crystal	space group	system	theory	remark	result	lab value
triclinic CsH₅P₂O₈	P1̄	-	r2SCAN50	-	calculated width of the largest electronic gap close to EF 10.88 eV; calculated energy of the lowest unoccupied state relative to the highest occupied state 10.88 eV	-
rhombohedral potassium copper arsenide (K₃Cu₃As₂)	R3̄m	-	LDA	-	calculated width of the largest electronic gap close to EF 1.226 eV; calculated energy of the lowest unoccupied state relative to the highest occupied state 1.226 eV	-
ZrSHBr	-	neutral Zr vacancy in a sheet, 48-atom cell	HSE06	-	calculated width of the largest electronic gap close to EF 1.917 eV; calculated energy of the lowest unoccupied state relative to the highest occupied state 0.718 eV; cell spin magnetic moment 2 μB; largest local magnetic moment (spin contribution) 0.168 μB	-
chalcopyrite silver aluminum telluride	-	B replacing Al, 1 in 8	TM	-	calculated width of the largest electronic gap close to EF 1.343 eV; calculated energy of the lowest unoccupied state relative to the highest occupied state 1.343 eV	undoped AgAlTe2 (chalcopyrite, I-42d): band gap = 2.35 eV
sodalite-type Mg₄P₆N₁₂S	-	Ca replacing Mg, 1 in 8	HISS	-	calculated width of the largest electronic gap close to EF 6.909 eV; calculated energy of the lowest unoccupied state relative to the highest occupied state 6.909 eV	-
monoclinic Li₄Ca₂MgSi₂N₆	C2/m	-	evGW@r2SCAN	-	calculated width of the largest electronic gap close to EF 5.251 eV; calculated energy of the lowest unoccupied state relative to the highest occupied state 5.251 eV	-
Ga7SeN8	Cm	close pair	HSE06	-	calculated width of the largest electronic gap close to EF 1.988 eV; calculated energy of the lowest unoccupied state relative to the highest occupied state 1.988 eV; pair binding energy (negative = bound) -1.234 eV	-
monoclinic calcium cadmium iodide (CaCdI₄)	C2/m	Se replacing I (next to 1 Ca and 2 Cd), 1 in 24	N12-SX	-	calculated width of the largest electronic gap close to EF 1.849 eV; calculated energy of the lowest unoccupied state relative to the highest occupied state 1.241 eV; cell spin magnetic moment 1 μB; largest local magnetic moment (spin contribution) 0.492 μB	-
rhombohedral sodium iridium sulfide (NaIrS₂)	R3̄m	neutral antisite Na on the Ir sublattice, 28-atom cell	LAK	-	calculated width of the largest electronic gap close to EF 1.706 eV; calculated energy of the lowest unoccupied state relative to the highest occupied state 0.000 eV	-
Cd2SnBr6	C2/m	neutral Sn-on-Cd antisite, 36-atom cell	LDA	-	calculated width of the largest electronic gap close to EF 2.227 eV; calculated energy of the lowest unoccupied state relative to the highest occupied state 2.227 eV	-
tetragonal lanthanum zirconium niobium oxide (LaZr₂NbO₈)	I4̄	neutral antisite Nb on the Zr sublattice (4-fold site), 24-atom cell	PBEsol	-	calculated width of the largest electronic gap close to EF 3.205 eV; calculated energy of the lowest unoccupied state relative to the highest occupied state 0.000 eV	-
monoclinic lanthanum dititanate	C2/m	neutral missing O atom (site 1 of 3), 33-atom cell	HSE06	-	calculated width of the largest electronic gap close to EF 2.901 eV; calculated energy of the lowest unoccupied state relative to the highest occupied state 2.630 eV	undoped La2Ti2O7 (monoclinic perovskite, P21): band gap = 3.8 eV
cubic CsB₃H₃	Fm3̄m	-	r²SCAN	-	calculated width of the largest electronic gap close to EF 4.561 eV; calculated energy of the lowest unoccupied state relative to the highest occupied state 4.561 eV	-
Ag2CdZn3Ga2S8	P1	-	optPBE-vdW	-	calculated width of the largest electronic gap close to EF 1.463 eV; calculated energy of the lowest unoccupied state relative to the highest occupied state 1.463 eV	-
thortveitite-type scandium pyrogermanate	C2/m	-	HSE06	-	calculated width of the largest electronic gap close to EF 6.373 eV; calculated energy of the lowest unoccupied state relative to the highest occupied state 6.373 eV	-
monoclinic potassium aluminum sulfide (KAlS₂)	C2	neutral missing K atom, 32-atom cell	PBEsol	-	calculated width of the largest electronic gap close to EF 3.416 eV; calculated energy of the lowest unoccupied state relative to the highest occupied state 0.000 eV	-
tetragonal cadmium mercury zinc sulfide (CdHgZn₂S₄)	P4̄2m	-	HSE06	-	calculated width of the largest electronic gap close to EF 2.010 eV; calculated energy of the lowest unoccupied state relative to the highest occupied state 2.010 eV	-
In4AlP2As3	Imm2	S substituting for P (next to 4 In), 1 in 6	r²SCAN	-	calculated width of the largest electronic gap close to EF 0.665 eV; calculated energy of the lowest unoccupied state relative to the highest occupied state 0.000 eV	-
tetragonal rubidium beryllium arsenide (RbBe₄As₃)	P4/mmm	neutral missing Rb atom, 32-atom cell	PBEsol	-	calculated width of the largest electronic gap close to EF 0.445 eV; calculated energy of the lowest unoccupied state relative to the highest occupied state 0.000 eV	-
LiAgGa2Se4	I-4	-	r2SCAN+D3(BJ)	-	calculated width of the largest electronic gap close to EF 1.781 eV; calculated energy of the lowest unoccupied state relative to the highest occupied state 1.781 eV	Li0.5Ag0.5GaSe2 (alloy, I-42d): band gap = 2.2 eV
YAlCO	R-3m	neutral Al-on-Y antisite (next to 6 O), 32-atom cell	MVS	-	calculated width of the largest electronic gap close to EF 0.815 eV; calculated energy of the lowest unoccupied state relative to the highest occupied state 0.815 eV	-
kyanite (Al2SiO5)	P-1	Be substituting for Si (site 1 of 2), 1 in 4	B1WC	-	calculated width of the largest electronic gap close to EF 5.662 eV; calculated energy of the lowest unoccupied state relative to the highest occupied state 0.517 eV; cell spin magnetic moment 2 μB; largest local magnetic moment (spin contribution) 0.556 μB	undoped Al2SiO5 (kyanite, P-1): band gap = 9.4 eV (300 K, normal-incidence specular reflectance)
zinc metasilicate ilmenite	-	Pt replacing Zn, 7.14% Pt	RS-DDH	-	calculated width of the largest electronic gap close to EF 4.409 eV; calculated energy of the lowest unoccupied state relative to the highest occupied state 4.409 eV; cell spin magnetic moment 2 μB; largest local magnetic moment (spin contribution) 1.331 μB	-
LiVF6	C2/m	neutral He interstitial, 32-atom cell	LDA	-	calculated width of the largest electronic gap close to EF 3.035 eV; calculated energy of the lowest unoccupied state relative to the highest occupied state 3.035 eV	-
rhombohedral TiSn₃S₆Se₂	R3̄m	neutral missing S atom, 24-atom cell	HSE06	-	calculated width of the largest electronic gap close to EF 0.473 eV; calculated energy of the lowest unoccupied state relative to the highest occupied state 0.473 eV	-
In₄S₂Se₃Te	-	freestanding sheet	HLE16	-	calculated width of the largest electronic gap close to EF 0.840 eV; calculated energy of the lowest unoccupied state relative to the highest occupied state 0.840 eV	-
monoclinic strontium calcium phosphide (Sr₂CaP₄)	Cc	-	HSE06	-	calculated width of the largest electronic gap close to EF 1.559 eV; calculated energy of the lowest unoccupied state relative to the highest occupied state 1.559 eV	-
rhombohedral zinc silver selenide (Zn₁₇AgSe₁₈)	R3m	-	HSE06	doubtful: the moment doesn't fit the electron count, so bands are partly filled on this k-mesh	calculated width of the largest electronic gap close to EF 2.104 eV; calculated energy of the lowest unoccupied state relative to the highest occupied state 0.000 eV; largest local magnetic moment (spin contribution) 0.093 μB	-
Ga6AlN7	R3m	Si substituting for N (site 1 of 7), 4.76% Si	HSE06	doubtful: a missing or small moment may come from starting with too little spin, or none	calculated width of the largest electronic gap close to EF 1.307 eV	-
β-Ga2O3	C2/m	-	HISS	-	calculated width of the largest electronic gap close to EF 5.531 eV; calculated energy of the lowest unoccupied state relative to the highest occupied state 5.531 eV	band gap = 4.56 eV (monoclinic beta, ceramic, UV-vis absorption)
monoclinic potassium yttrium bismuth sulfide (K₂YBiS₄)	P2/m	-	optB86b-vdW	-	calculated width of the largest electronic gap close to EF 2.166 eV; calculated energy of the lowest unoccupied state relative to the highest occupied state 2.166 eV	-
tetragonal potassium vanadium oxide (K₃VO₈)	I4̄2m	Ta replacing vanadium, 1 in 4	r²SCAN	-	calculated width of the largest electronic gap close to EF 1.749 eV; calculated energy of the lowest unoccupied state relative to the highest occupied state 1.498 eV	-